1. Ca2SnO4 (calcium orthostannate) (Pbam, no. 55): Boltzmann equation in the hybrid HSE06 share of the lattice thermal conductivity that is tunnelling between modes at 300 K by the Boltzmann equation in HSE06 4.00 %, ratio of the best direction's lattice thermal conductivity to the worst's at 300 K by the Boltzmann equation in HSE06 1.99, lattice thermal conductivity in its worst direction at 300 K by the Boltzmann equation in HSE06 7.97 W/(m K), mean width of the phonons, as a share of their frequency, in HSE06 at 300 K 1.6 %, mean lattice thermal conductivity in HSE06 at 300 K 10.68 W/(m K)
2. Ba2BiSb2 (Immm): r2SCAN+rVV10 magnetic moment 0.00 μB/atom
3. trirutile iron tellurate: r2SCAN+U formation energy -1.51 eV/atom
4. 2H-YCuO2 (P63/mmc, no. 194), temperature: 300: HSE06 lattice thermal conductivity along c at 300 K by the Boltzmann equation in HSE06 37.62 W/(m K)
5. Li3MgZrNb3W4O24 (R3, no. 146): r2SCAN density 5.97 g/cm³, energy above competing phases 37 meV/atom, cohesive energy 6.31 eV/atom
6. HfSn2S4 (Pnma, no. 62): HSE06 least vertical distance from the electrons' band to the next, near its edge, in HSE06, up to 5 eV 0.00 eV, limited density-of-states mass of the electrons in HSE06 0.93 mₑ
7. RaNbO3(100) (Pm-3m, no. 221): r2SCAN surface energy 1.17 J/m2
8. Mg2Hg (I4/mmm, no. 139): r2SCAN volume 20.8 Å³/atom [expt.: Mg2Hg (Pnma): volume = 21.05 Å³/atom (diffraction)]